DFT results

Within PBEsol+D3(BJ), a 2D form of BiAsSTe2 (cell parameters taken from BiSbSTe2) (remark: doubtful) is found to have a CBM depth below vacuum of 4.6 eV.
Within CHGNet 0.3.0 (machine-learned potential), Se (space group No. 221) (remark: doubtful: it includes the strain energy of another functional's geometry) is found to have a relative total energy (P3221 phase taken as zero) of 254.9 meV per atom.
AgCu2Al2 (space group No. 160) was studied in PET-OMat-S (machine-learned potential), where its bulk modulus B equals 107 GPa.
Within GFN1-xTB (tight binding), Si2CN4 (space group No. 41) (-2.4% equibiaxial strain in (001)) is found to have an average volume per atom of 14 Å3/atom.
Within rVV10, GeSb2SeTe3 (space group No. 160) is found to have an average volume per atom of 31 Å3/atom.
Within DFT-PBE, PtNi3Si4 (space group Pm) is found to have a cell length a of 5.288 angstrom, a unit-cell parameter b of 3.420 angstrom, a lattice constant c of 5.765 angstrom, a mass density of 7.700 g/cm3, a mean NN distance of 2.323 angstrom and an angle between the a and c axes of the conventional cell of 90.21 deg.
GaN (space group P63/mmc) (started as P63/mmc) was studied in PET-OMAD-S (machine-learned potential), where its average volume per atom equals 11 Å3/atom. Experiment gives GaN (P63mc) a volume of 11.52 Å³/atom (diffraction).
Within PET-OMat-S (machine-learned potential), VAlCSi (space group R3m) is found to have a bulk modulus B of 152 GPa.
Within PET-OMat-S (machine-learned potential), ordered chalcopyrite ZnSnP2 is found to have an enthalpy of formation of -0.2 eV atom⁻¹. Measurements on it find a formation enthalpy of -86.6 kJ/mol.
ScGaAl2P4 (space group No. 123) (+3% equibiaxial strain in (001)) was studied in DFT-r2SCAN, where its cell length a equals 3.751 angstrom, its lattice constant c equals 10.09 angstrom, its mass density equals 3.422 g/cm3, its mean NN distance equals 2.491 angstrom, its minimum distance from Sc to its nearest neighbors equals 2.624 angstrom and its longest Sc–neighbour distance in the first coordination sphere equals 2.652 angstrom.
SnGe (space group No. 186) was studied in DFT-PBE, where its cell length a equals 4.386 angstrom, its lattice constant c equals 7.191 angstrom, its mass density equals 5.305 g/cm3, its mean NN distance equals 2.686 angstrom and its minimum nearest-neighbour distance for Sn equals 2.686 angstrom.
Within DFT-r2SCAN, Sr5V3Mn2O15 (space group P-3m1) is found to have a largest atomic spin magnetic moment of 3.750 Bohr magnetons.